First-principles data

When unstrained Cr3Si (Pm-3n) is measured, a = 4.56 Å and the density is 6.45 g/cm³.
Q: What does r2SCAN give for Cr3Si (Pm-3n) (-2% biaxial strain in the (111) plane)?
A: The lattice parameter along the a axis is 4.442 angstrom, the ρ is 6.981 g/cm³, the mean nearest-neighbour distance is 2.281 angstrom, the min. Si–1NN distance is 2.462 angstrom, the largest Si–ligand distance in the first coordination shell is 2.504 angstrom and the (111) out-of-plane strain is 1.420 %.

Q: What does r2SCAN give for Al<sub>2</sub>BPAs<sub>2</sub> (P3m1, #156)?
A: The lattice parameter along the a axis is 3.758 angstrom, the lattice parameter c is 9.384 angstrom, the ρ is 3.553 g/cm³, the mean nearest-neighbour distance is 2.252 angstrom, the min. P–1NN distance is 2.252 angstrom and the largest P–ligand distance in the first coordination shell is 2.363 angstrom.

Q: What does r2SCAN+D3(BJ) give for In2Ga2S3Se (R3m)?
A: The lattice parameter along the a axis is 3.774 angstrom, the lattice parameter c is 48.15 angstrom, the ρ is 4.565 g/cm³, the mean nearest-neighbour distance is 2.457 angstrom, the min. In–1NN distance is 2.498 angstrom and the largest In–ligand distance in the first coordination shell is 2.786 angstrom.

Q: What does r2SCAN give for Si<sub>2</sub>CGe (Fmm2, #42)?
A: The lattice parameter along the a axis is 3.493 angstrom, the unit-cell edge length b is 8.848 angstrom, the lattice parameter c is 8.467 angstrom, the ρ is 3.574 g/cm³, the mean nearest-neighbour distance is 1.958 angstrom and the min. Si–1NN distance is 1.925 angstrom.

Q: What does r2SCAN give for InGa<sub>2</sub>Al<sub>3</sub>P<sub>6</sub> (P-4m2, #115) (under 0.5 GPa pressure)?
A: The lattice parameter along the a axis is 3.904 angstrom, the lattice parameter c is 16.59 angstrom, the ρ is 3.421 g/cm³, the mean nearest-neighbour distance is 2.379 angstrom, the min. Ga–1NN distance is 2.374 angstrom and the largest Ga–ligand distance in the first coordination shell is 2.374 angstrom.

Q: What does HSE06 give for CuCd<sub>2</sub>GaS<sub>4</sub> (I-4, #82)?
A: The lattice parameter along the a axis is 5.630 angstrom, the lattice parameter c is 11.10 angstrom, the ρ is 4.590 g/cm³ and the mean nearest-neighbour distance is 2.364 angstrom.

Task: estimate the r2SCAN+D3(BJ) result for AuPSe<sub>4</sub> (P-1, #2).
Answer: lattice parameter along the a axis 6.010 angstrom, unit-cell edge length b 7.309 angstrom, lattice parameter c 8.074 angstrom, ρ 5.255 g/cm³, mean nearest-neighbour distance 2.255 angstrom and average nearest-neighbor distance around P (CN = 4) 2.211 angstrom

When BaTe (Fm-3m) at ambient pressure is measured, a = 6.99 Å (powder, X-ray diffraction) and the density is 5.13 g/cm³ (298 K).
Q: What does PBEsol give for NaCl-type barium telluride (under 1 GPa pressure)?
A: The lattice parameter along the a axis is 6.886 angstrom, the ρ is 5.389 g/cm³, the mean nearest-neighbour distance is 3.443 angstrom, the min. Ba–1NN distance is 3.443 angstrom, the largest Ba–ligand distance in the first coordination shell is 3.443 angstrom and the change in cell volume is -2.879 %.

Q: What does HSE06 give for Cu2CdSiSe4 (I-42m)?
A: The lattice parameter along the a axis is 5.749 angstrom, the lattice parameter c is 11.00 angstrom, the ρ is 5.330 g/cm³ and the mean nearest-neighbour distance is 2.379 angstrom.

Task: estimate the r2SCAN result for MgAg<sub>2</sub>SnSSe<sub>3</sub> (Cm, #8).
Answer: lattice parameter along the a axis 8.246 angstrom, unit-cell edge length b 8.343 angstrom, lattice parameter c 7.402 angstrom, ρ 4.924 g/cm³, mean nearest-neighbour distance 2.507 angstrom and lattice parameter β (conventional cell) 123.8 °

Q: What does PBEsol give for La<sub>2</sub>NiZn (Amm2, #38)?
A: The lattice parameter along the a axis is 4.459 angstrom, the unit-cell edge length b is 3.896 angstrom, the lattice parameter c is 11.09 angstrom, the ρ is 6.930 g/cm³, the mean nearest-neighbour distance is 2.754 angstrom and the min. Ni–1NN distance is 2.578 angstrom.

Task: estimate the r2SCAN result for ordered Hg<sub>0.375</sub>Zn<sub>0.625</sub>S<sub>0.625</sub>Se<sub>0.375</sub> (P3m1, #156) ((0001) biaxial strain, ε = -2.4%).
Answer: lattice parameter along the a axis 3.893 angstrom, lattice parameter c 27.16 angstrom, ρ 6.176 g/cm³, mean nearest-neighbour distance 2.397 angstrom, min. Se–1NN distance 2.425 angstrom and largest Se–ligand distance in the first coordination shell 2.621 angstrom

Q: What does r2SCAN give for Y<sub>2</sub>In<sub>2</sub>Se (C2/m, #12)?
A: The lattice parameter along the a axis is 7.657 angstrom, the unit-cell edge length b is 4.422 angstrom, the lattice parameter c is 8.083 angstrom, the mean nearest-neighbour distance is 2.897 angstrom and the average nearest-neighbor distance around In (CN = 3) is 2.733 angstrom.

Measurements on unstrained MgSiO3 (enstatite (orthorhombic), Pbca) find a density of 3.18 g/cm³ (293 K).
Q: What does r2SCAN give for magnesium metasilicate post-perovskite (+2% uniaxial deformation along [010])?
A: The lattice parameter along the a axis is 2.683 angstrom, the unit-cell edge length b is 9.261 angstrom, the lattice parameter c is 6.624 angstrom, the ρ is 4.051 g/cm³, the mean nearest-neighbour distance is 1.848 angstrom and the min. Mg–1NN distance is 2.041 angstrom.

Q: What does r2SCAN give for Sn2Ge7Si (Cm)?
A: The lattice parameter along the a axis is 21.45 angstrom, the unit-cell edge length b is 4.119 angstrom, the lattice parameter c is 5.819 angstrom, the ρ is 5.194 g/cm³, the mean nearest-neighbour distance is 2.470 angstrom and the lattice parameter β (conventional cell) is 105.7 °.

As measured, VPt (P4/mmm) has a = 2.694, c = 3.88 Å (diffraction).
Q: What does r2SCAN give for VPt (P4/mmm, #123)?
A: The lattice parameter along the a axis is 2.685 angstrom, the lattice parameter c is 3.886 angstrom, the ρ is 14.59 g/cm³, the mean nearest-neighbour distance is 2.685 angstrom, the min. Pt–1NN distance is 2.685 angstrom and the largest Pt–ligand distance in the first coordination shell is 2.716 angstrom.

Q: What does r2SCAN give for MoSi2C3 (P3m1)?
A: The lattice parameter along the a axis is 3.100 angstrom, the lattice parameter c is 8.059 angstrom, the ρ is 4.658 g/cm³ and the mean nearest-neighbour distance is 1.910 angstrom.

Q: What does r2SCAN give for NbCuNi6 (Cmmm)?
A: The lattice parameter along the a axis is 5.099 angstrom, the unit-cell edge length b is 7.003 angstrom, the lattice parameter c is 5.103 angstrom, the ρ is 9.269 g/cm³, the mean nearest-neighbour distance is 2.490 angstrom and the min. Cu–1NN distance is 2.492 angstrom.

Q: What does r2SCAN give for MgYAuGa (F-43m)?
A: The lattice parameter along the a axis is 6.880 angstrom, the ρ is 7.748 g/cm³ and the mean nearest-neighbour distance is 2.979 angstrom.

Q: What does r2SCAN give for Nb2VCN2 (Amm2)?
A: The lattice parameter along the a axis is 2.796 angstrom, the unit-cell edge length b is 2.930 angstrom, the lattice parameter c is 15.14 angstrom, the ρ is 7.412 g/cm³, the mean nearest-neighbour distance is 2.170 angstrom and the average nearest-neighbor distance around V (CN = 6) is 2.144 angstrom.

Task: estimate the r2SCAN result for TiRhAg<sub>2</sub> (I4/mmm, #139) (under 3 GPa pressure).
Answer: lattice parameter along the a axis 3.729 angstrom, lattice parameter c 8.838 angstrom, ρ 9.903 g/cm³, mean nearest-neighbour distance 2.637 angstrom, min. Ag–1NN distance 2.637 angstrom and largest Ag–ligand distance in the first coordination shell 2.891 angstrom

Task: estimate the HSE06 result for Be4CdTe5 (I-4m2) (+0.8% uniaxial strain along [001]).
Answer: lattice parameter along the a axis 4.064 angstrom, lattice parameter c 29.87 angstrom, ρ 5.293 g/cm³, mean nearest-neighbour distance 2.491 angstrom, min. Be–1NN distance 2.448 angstrom and largest Be–ligand distance in the first coordination shell 2.468 angstrom

When V2GaC (P63/mmc) is measured, a = 2.93, c = 12.84 Å (MAX phase) and the density is 6.39 g/cm³ (theoretical density from lattice parameters).
Q: What does r2SCAN give for V<sub>2</sub>GaC MAX phase?
A: The lattice parameter along the a axis is 2.917 angstrom, the lattice parameter c is 12.79 angstrom, the ρ is 6.471 g/cm³, the mean nearest-neighbour distance is 2.180 angstrom, the min. V–1NN distance is 2.010 angstrom and the largest V–ligand distance in the first coordination shell is 2.010 angstrom.

Task: estimate the HSE06 result for ordered BeSnP<sub>0.5</sub>As<sub>1.5</sub> (C2, #5) ((001) biaxial strain, ε = +3%).
Answer: lattice parameter along the a axis 12.82 angstrom, unit-cell edge length b 5.716 angstrom, lattice parameter c 5.468 angstrom, ρ 4.744 g/cm³, mean nearest-neighbour distance 2.340 angstrom and min. Be–1NN distance 2.242 angstrom

Q: What does r2SCAN give for Sr<sub>3</sub>SSe<sub>2</sub> (P-3m1, #164) (under 2 GPa pressure)?
A: The lattice parameter along the a axis is 4.324 angstrom, the lattice parameter c is 10.60 angstrom, the ρ is 4.381 g/cm³, the mean nearest-neighbour distance is 3.047 angstrom, the min. S–1NN distance is 3.014 angstrom and the largest S–ligand distance in the first coordination shell is 3.014 angstrom.

Q: What does PBEsol give for ordered Sn<sub>0.25</sub>Si<sub>0.75</sub> (Cmcm, #63)?
A: The lattice parameter along the a axis is 8.163 angstrom, the unit-cell edge length b is 11.53 angstrom, the lattice parameter c is 3.924 angstrom, the ρ is 3.652 g/cm³, the mean nearest-neighbour distance is 2.426 angstrom and the min. Si–1NN distance is 2.377 angstrom.

Task: estimate the r2SCAN result for HfTiZnIn (P4mm, #99).
Answer: lattice parameter along the a axis 2.988 angstrom, lattice parameter c 8.204 angstrom, ρ 9.214 g/cm³ and mean nearest-neighbour distance 2.841 angstrom

Task: estimate the HSE06 result for InGa3PSb2As (Pmm2) (-1% uniaxial strain along [001]).
Answer: lattice parameter along the a axis 4.238 angstrom, unit-cell edge length b 8.431 angstrom, lattice parameter c 5.914 angstrom, ρ 5.291 g/cm³, mean nearest-neighbour distance 2.512 angstrom and min. P–1NN distance 2.426 angstrom

Experiment gives Ba2PCl (R-3m) a = 4.631, c = 22.71 Å (diffraction) and a density of 4.01 g/cm³ (anti-α-NaFeO2 type).
Q: What does PBEsol give for Ba2PCl (R-3m)?
A: The lattice parameter along the a axis is 4.588 angstrom, the lattice parameter c is 22.33 angstrom, the ρ is 4.174 g/cm³ and the mean nearest-neighbour distance is 3.189 angstrom.

Task: estimate the r2SCAN+D3(BJ) result for Zr3Se2 (I4/mmm).
Answer: lattice parameter along the a axis 3.619 angstrom, lattice parameter c 16.38 angstrom, ρ 6.681 g/cm³, mean nearest-neighbour distance 2.751 angstrom and average nearest-neighbor distance around Se (CN = 5) 2.751 angstrom

Measurements on LiTaO3 (R3c) at ambient pressure find a = 5.154, c = 13.781 Å (single crystal, 298 K, congruent composition) and a density of 7450 kg/m³, or 7.45 g/cm³ (single crystal, trigonal 3m).
Q: What does r2SCAN give for ferroelectric LiTaO3 (R3c) (at 5 GPa)?
A: The lattice parameter along the a axis is 5.070 angstrom, the lattice parameter c is 13.69 angstrom, the ρ is 7.715 g/cm³, the mean nearest-neighbour distance is 1.921 angstrom, the min. Li–1NN distance is 1.984 angstrom and the largest Li–ligand distance in the first coordination shell is 2.243 angstrom.

In the lab, OsB2 (Pmmn) at ambient pressure shows a density of 12.828 g/cm³ (X-ray). In the lab, OsB2 (orthorhombic OsB2 type, Pmmn) shows a = 4.686, b = 2.873, c = 4.078 Å (300 K, Pmmn setting, powder XRD, on the paper's own axes).
Task: estimate the r2SCAN result for orthorhombic osmium diboride (Pmmn, #59) (under 6 GPa pressure).
Answer: lattice parameter along the a axis 2.857 angstrom, unit-cell edge length b 4.657 angstrom, lattice parameter c 4.054 angstrom, ρ 13.05 g/cm³, mean nearest-neighbour distance 1.926 angstrom and min. B–1NN distance 1.809 angstrom